DFT results

Formula & Symmetry & Case & measured & Functional & Remark & Result \\
\hline
Bi1 Na1 S2 & R3̄m, rhombohedral & - & Bi1 Na1 S2 (alloy, Fm-3m): band gap = 1.4 eV (nanostructure, optical absorption) & HSE06 hybrid DFT & - & calculated band gap 2.10 eV \\
Ba3 Ga2 Pd3 Si1 Zn3 & Cm, monoclinic & - & - & WC & - & calculated band gap 0.00 eV \\
Cu3 Mg1 Ti2 & P4/mmm, tetragonal & - & - & r²SCAN+D3(BJ) & - & density of states within about 0.2 eV of the Fermi level 0.578 states/eV per atom; spin polarisation near the Fermi level 1.08 %; largest spin moment on one atom 0.622 μB \\
Ge3 Mo1 Si1 Ti1 & C2, monoclinic & - & - & HSE06 hybrid DFT & doubtful: it includes the strain energy of another functional's geometry & formation energy -0.31 eV per atom \\
C1 In3 N3 Si1 & Pm, monoclinic & - & - & BLYP & - & mean electron effective mass 0.14 electron masses \\
Ru1 Sn2 & I4/mcm, tetragonal & - & - & r2SCAN meta-GGA & - & density of states within about 0.4 eV of the Fermi level 0.596 states/eV per atom \\
beta-Bi₂Ti₄O₁₁ & - & +1% uniaxial strain along [010] & - & HSE06 hybrid DFT & - & lowest optical phonon at the zone centre (negative if imaginary) -71.73 cm⁻¹ \\
Ni2 P2 Sc1 & P3̄m1, trigonal & - & - & HSE06 hybrid DFT & doubtful: it includes the strain energy of another functional's geometry & formation energy -0.93 eV per atom \\
Al1 Ga6 Sb7 & I4̄m2, tetragonal & - & - & PET-OMat-S (machine-learned potential) & - & volume 30.0 Å³ per atom \\
H6 La1 Rh1 & R3̄m, rhombohedral & - & - & HSE06 hybrid DFT & - & calculated band gap 2.68 eV \\
Ba4 P1 Pt1 & P2/m, monoclinic & +0.5% biaxial strain in the (010) plane & - & DFT (PBEsol) & without LO-TO splitting & highest zone-center phonon frequency 208 cm⁻¹ \\
ordered Sc₀.₈Ga₀.₂N & I4/m, tetragonal & - & - & r2SCAN meta-GGA & - & lowest optical phonon at the zone centre (negative if imaginary) 64.12 cm⁻¹ \\